Calculated properties

## CsNiC2N2Cl in I4/mmm, neutral Cs vacancy, 28-atom cell
PBEsol+DMFT results
max. long-lived d moment (PM state): 1.652 μ_B
largest instantaneous d-shell magnetic moment: 1.779 μ_B

## MgC$_{2}$ (magnesium acetylide) in P4$_{2}$/mnm, #136, (100) surface, 15.7 Å film
r2SCAN+rVV10 results
conduction band minimum below the vacuum level: 4.26 eV

## SeTeZn$_{2}$ in Cm, #8
HSE06 results
lattice constant a: 13.88 angstrom
b: 4.196 angstrom
unit-cell edge length c: 7.251 angstrom
ρ: 5.391 g/cm³
mean nearest-neighbour (NN) spacing: 2.519 angstrom
angle between the a and c axes of the conventional cell: 100.2 °

## Ti8Co7Ir in I4/mmm
PET-OMat-S (machine-learned potential) results
polycrystalline transverse sound velocity: 2.925 km/s
Debye characteristic temperature from elastic data: 408.9 K

## Ba$_{5}$MgSr$_{4}$ in P4/mmm, #123
BEEF-vdW results
remark: doubtful: it includes the strain energy of another functional's geometry
enthalpy of formation: 0.00 eV/atom

## BiGe$_{2}$InTe$_{5}$ in P3m1, #156, neutral antisite Ge on the In sublattice (Ge$_{In}$), 36-atom cell
rVV10 results
near-Fermi-level density of states (DOS, window half-width ≈ 0.4 eV): 0.295 states/eV per atom

## TeAsI in P21/m
HSE06+D3 results
calculated smallest valence-to-conduction band gap at the same k-point: 1.344 eV

## InPd$_{2}$(001) in Pnma, #62, 4.1 Å film
HSE06 results
near-Fermi-level density of states (DOS, window half-width ≈ 0.2 eV): 0.360 states/eV per atom

## Al$_{3}$Ga$_{3}$P$_{5}$Sb in Cm, #8, neutral P-site vacancy (V$_{P}$) (site 2 of 5), 36-atom cell, from the pure elements
HSE06 results
remark: doubtful: it includes the strain energy of another functional's geometry
E$_{form}$: 4.42 eV

## YHBrI in P63mc, Se substituting for Br, 1 in 8
HSEsol results
calculated energy gap between occupied and unoccupied states: 0.361 eV

## AlS$_{10}$Te$_{6}$Zn$_{15}$ in P1, #1
HSE06 results
remark: doubtful
largest atomic spin magnetic moment: 0.000 μ_B

## AgAlS$_{2}$ (silver aluminium sulfide) in P3m1, #156, Co atom occupying an Ag lattice site (Co$_{Ag}$), 1 in 9
HSE06 results
calculated largest spacing between adjacent energy levels near the Fermi level: 1.892 eV
calculated energy gap between occupied and unoccupied states: 1.892 eV
net spin magnetic moment per cell: 2 μ_B
largest atomic spin magnetic moment: 1.901 μ_B
lab value: undoped AgAlS2 (I-42d): band gap 3.13 eV (single crystal, room-temperature gap)

## Au$_{4}$Nb, thin (0001)-oriented layer, about 12 Å thick ({111} on the underlying cubic axes), with Ag for the outermost Au
PBEsol+SOC results
vacuum work function: 4.56 eV

## In$_{2}$NiPdSr$_{2}$ in Pmn2$_{1}$, #31
HSE06 results
remark: doubtful: it includes the strain energy of another functional's geometry
alloy formation enthalpy from the Pnma parent compounds SrPdIn and SrNiIn: 1.605 meV/atom

## Hf$_{2}$Ni$_{3}$Pt$_{3}$ in P6$_{3}$/mmc, #194, Ti atom occupying a Hf lattice site (Ti$_{Hf}$) (site 2 of 2), 1 in 12
r2SCAN+rVV10 results
near-Fermi-level density of states (DOS, window half-width ≈ 0.4 eV): 0.215 states/eV per atom

## Au$_{2}$SrYZn$_{2}$ in C2/m, #12
HSE06 results
calculated band gap: 0.00 eV

## BaSc2O4 in I41/amd, Lu substituting for Sc, 1 in 8
OFR2 results
remark: doubtful: it includes the strain energy of another functional's geometry
energy of substitution: -0.05 eV

## BiCaRh in Pnma, #62
TM results
calculated band gap: 0.00 eV

## Fe2Pt2Ni3 in I4/mmm, (001) surface, 12.4 Å film
BLYP+SOC results
near-Fermi-level density of states (DOS, window half-width ≈ 0.2 eV): 1.258 states/eV per atom
largest atomic spin magnetic moment: 2.865 μ_B
maximum absolute m$_{orb}$ over all atomic sites: 0.074 μ_B

## CuF$_{6}$Pt(10$\bar{1}$0) in R$\bar{3}$, #148, 5.8 Å film
r2SCAN+rVV10 results
calculated band gap: 0.15 eV

## Hg3Zn4Te7 in P1, Al substituting for Hg (site 1 of 3), 1 in 6
PBEsol results
calculated largest spacing between adjacent energy levels near the Fermi level: 0.283 eV
calculated energy gap between occupied and unoccupied states: 0.000 eV

## MnScSi in P4/nmm, #129
PBEsol results
remark: without LO-TO splitting
top zone-centre optical mode: 382 cm⁻¹

## Ag$_{2}$AuSr(11$\bar{2}$0) in R3m, #160, 4.7 Å film
PBEsol results
remark: doubtful
vacuum work function: 4.01 eV

## AsCaLaSe in R3m, #160
SevenNet-l3i5 (machine-learned potential) results
C44: 31.21 GPa
Hill-averaged Poisson ratio: 0.280
longitudinal acoustic velocity (polycrystalline average): 4.177 km/s
polycrystalline transverse sound velocity: 2.308 km/s
Debye characteristic temperature from elastic data: 250.9 K

## Cd$_{4}$S$_{4}$SeZn in P1, #1
r2SCAN results
V/N: 24.8 Å³ per atom

## delafossite CuO$_{2}$Y in R$\bar{3}$m, #166, Ta atom occupying an Y lattice site (Ta$_{Y}$), 1 in 7
r2SCAN results
energy of substitution: 5.17 eV

## ScZn$_{6}$Zr$_{2}$(10$\bar{1}$0) in P6/mmm, #191, 6.4 Å film
PET-MAD-S 1.6 (machine-learned potential) results
E$_{surf}$: 1.77 J/m²

## AlNiSc$_{2}$(110) in P4/mmm, #123, 9.1 Å film
HSEsol results
remark: doubtful: it includes the strain energy of another functional's geometry
E$_{surf}$: 1.54 J/m²

## O1-nickel dioxide, Cu atom occupying a Ni lattice site (Cu$_{Ni}$), 1 in 9
r2SCAN+D3(BJ) results
net spin magnetic moment per cell: 1 μ_B
largest atomic spin magnetic moment: 0.540 μ_B

## C$_{5}$HfTa$_{3}$W(110) in I4mm, #107, 4.5 Å film
HSE12s results
remark: doubtful
near-Fermi-level density of states (DOS, window half-width ≈ 0.2 eV): 0.363 states/eV per atom

## Au$_{2}$CaGa$_{4}$Y in Amm2, #38, neutral antisite Au on the Ca sublattice (Au$_{Ca}$), 32-atom cell
r2SCAN results
near-Fermi-level density of states (DOS, window half-width ≈ 0.4 eV): 0.291 states/eV per atom

## Cr$_{4}$MoV$_{4}$ in Cm, #8
PBEsol results
near-Fermi-level density of states (DOS, window half-width ≈ 0.4 eV): 0.776 states/eV per atom
alloy formation enthalpy from the C2/m parent compounds V$_{4}$Mo$_{5}$ and V$_{4}$Cr$_{5}$: 18.70 meV/atom